Simulation summary

Sr<sub>4</sub>CaO<sub>5</sub> (I4/m, no. 87), (110)-oriented surface, SrO termination above SrO, from the bulk band edges | HSE06 hybrid DFT | CBM depth below vacuum: -0.31 eV
Zr<sub>2</sub>Pt<sub>2</sub>GaBi (I-42d, no. 122), (001)-oriented surface, 2 Pt termination above Zr<sub>2</sub>GaBi, from the bulk band edges | r2SCAN meta-GGA | CBM depth below vacuum: 3.83 eV
HgZnSe<sub>2</sub> (Pna2<sub>1</sub>, no. 33), (110)-oriented surface, HgSe termination above HgSe, from the bulk band edges | r²SCAN+rVV10 | CBM depth below vacuum: 5.08 eV
PdSO4 (C2/c), (110) surface, ending in half a plane of Pd over 2 O, from the bulk band edges | r2SCAN meta-GGA | CBM depth below vacuum: 5.51 eV
RhPS (Pca2<sub>1</sub>, no. 29), (100)-oriented surface, PS termination above Rh, from the bulk band edges | r2SCAN meta-GGA | CBM depth below vacuum: 4.30 eV
cubic calcium titanium trioxide, (100)-oriented surface, CaO termination above TiO<sub>2</sub>, from the bulk band edges | HSE06 hybrid DFT | CBM depth below vacuum: 1.88 eV
layered perovskite lanthanum dititanate (P2<sub>1</sub>, no. 4), (10-1)-oriented surface, O termination above O, from the bulk band edges | HSE06 hybrid DFT | CBM depth below vacuum: 2.32 eV
La<sub>6</sub>RhGe<sub>2</sub>S<sub>14</sub> (P1, no. 1), (001)-oriented surface, S termination above S and La, from the bulk band edges | HSE06 hybrid DFT | CBM depth below vacuum: 3.86 eV
double perovskite Ba<sub>2</sub>NiMoO<sub>6</sub>, (100)-oriented surface, O termination above 2 Ba, from the bulk band edges | HSE06 hybrid DFT | CBM depth below vacuum: 1.16 eV
AgInTeS (Cc), (11-1) surface, ending in Te over In, Te and In, from the bulk band edges | HSE06 hybrid DFT | CBM depth below vacuum: 4.46 eV
BaLa<sub>2</sub>Cr<sub>2</sub>TiO<sub>9</sub> (Cmmm, no. 65), (110)-oriented surface, BaO termination above CrO<sub>2</sub>, from the bulk band edges | HSE06 hybrid DFT | CBM depth below vacuum: 0.12 eV
Ba<sub>2</sub>CrO<sub>4</sub> (P2<sub>1</sub>/c, no. 14), (011)-oriented surface, O termination above O and Ba, from the bulk band edges | r²SCAN+U | CBM depth below vacuum: 1.17 eV
rock-salt PbTe (Fm-3m), (210) surface, ending in half a plane of PbTe over PbTe, from the bulk band edges | HSE06 hybrid DFT | CBM depth below vacuum: 3.70 eV; vs observed: PbTe (Fm-3m): electron affinity = 4.7 eV
LaAu<sub>3</sub>F<sub>12</sub> (R-3c, no. 167), (10-11)-oriented surface, F termination above F and F, from the bulk band edges | r2SCAN meta-GGA | CBM depth below vacuum: 6.45 eV
Ba4In2O7 (Cmcm), (021) surface, ending in half a plane of In over Ba, from the bulk band edges | r²SCAN+rVV10 | CBM depth below vacuum: 1.34 eV
C<sub>14</sub>H<sub>16</sub>CdN<sub>2</sub>O<sub>6</sub>S (C2/c, no. 15), (100)-oriented surface, 2 H termination above C<sub>2</sub>H, H and H, from the bulk band edges | HSE06 hybrid DFT | CBM depth below vacuum: 2.13 eV
rock-salt CdS (Fm-3m), (100) surface, ending in CdS over CdS, from the bulk band edges | HSE06 hybrid DFT | CBM depth below vacuum: 4.55 eV; vs observed: CdS (P63mc): electron affinity = 4.66 eV (photoemission ionisation energy minus band gap)
Ag2CdSiS4 (Pmn21), (010) surface, ending in Ag2S2 over SiS, from the bulk band edges | r2SCAN meta-GGA | CBM depth below vacuum: 4.11 eV
MgBe<sub>2</sub>S<sub>3</sub> (Cc, no. 9), (33-1)-oriented surface, S termination above MgBe<sub>2</sub>S, from the bulk band edges | r2SCAN meta-GGA | CBM depth below vacuum: 3.05 eV
orthorhombic perovskite lanthanum orthochromite, (001)-oriented surface, 2 O termination above O, from the bulk band edges | HSE06 hybrid DFT | CBM depth below vacuum: 1.71 eV
BaY<sub>2</sub>O<sub>4</sub> (barium yttrium oxide) (Pnma, no. 62), (100)-oriented surface, half a layer of Ba termination above O, from the bulk band edges | r2SCAN meta-GGA | CBM depth below vacuum: -0.51 eV
PdU2S4(111) (No. 43), terminated by a half layer of U over S, from the bulk band edges | r2SCAN meta-GGA | CBM depth below vacuum: 4.05 eV
Ba<sub>3</sub>B<sub>6</sub>O<sub>11</sub>F<sub>2</sub> (P2<sub>1</sub>, no. 4), (100)-oriented surface, O termination above 2 Ba, from the bulk band edges | HSE06 hybrid DFT | CBM depth below vacuum: -1.16 eV
(21-30)-oriented Ba1 O3 Pt1 surface (P63mc, no. 186), outermost layer O, subsurface O, Ba and O, from the bulk band edges | r2SCAN meta-GGA | CBM depth below vacuum: 2.53 eV
AgOCN (silver(I) cyanate) (P2<sub>1</sub>/m, no. 11), (10-1)-oriented surface, O termination above C, from the bulk band edges | r²SCAN+rVV10 | CBM depth below vacuum: 2.71 eV
Ba<sub>2</sub>FeO<sub>4</sub> (P2<sub>1</sub>/c, no. 14), (010)-oriented surface, BaO termination above BaO, from the bulk band edges | r²SCAN+U | CBM depth below vacuum: 2.61 eV
CuAlTeO<sub>6</sub> (P4<sub>2</sub>nm, no. 102), (101)-oriented surface, O termination above Al, from the bulk band edges | HSE06 hybrid DFT | CBM depth below vacuum: 6.10 eV
SmEr<sub>3</sub>S<sub>6</sub> (P2<sub>1</sub>/m, no. 11), (30-1)-oriented surface, S termination above 2 S, S and 2 S, from the bulk band edges | HSE06 hybrid DFT (remark: 4f levels left out) | CBM depth below vacuum: 4.92 eV
Ag<sub>2</sub>In<sub>2</sub>Te<sub>3</sub>S (C2, no. 5), (001)-oriented surface, half a layer of Te termination above Ag, from the bulk band edges | HSE06 hybrid DFT | CBM depth below vacuum: 4.74 eV
Mn2Si(P2O7)2 (C2/c), (100) surface, ending in Mn over O, from the bulk band edges | r²SCAN+U | CBM depth below vacuum: 1.53 eV
SrP<sub>7</sub> (P2<sub>1</sub>/c, no. 14), (10-2)-oriented surface, Sr termination above P, from the bulk band edges | r2SCAN meta-GGA | CBM depth below vacuum: 2.80 eV
Ca<sub>2</sub>Hf<sub>3</sub>O<sub>8</sub> (C2/m, no. 12), (110)-oriented surface, O termination above O and Ca, from the bulk band edges | HSE06 hybrid DFT | CBM depth below vacuum: 1.54 eV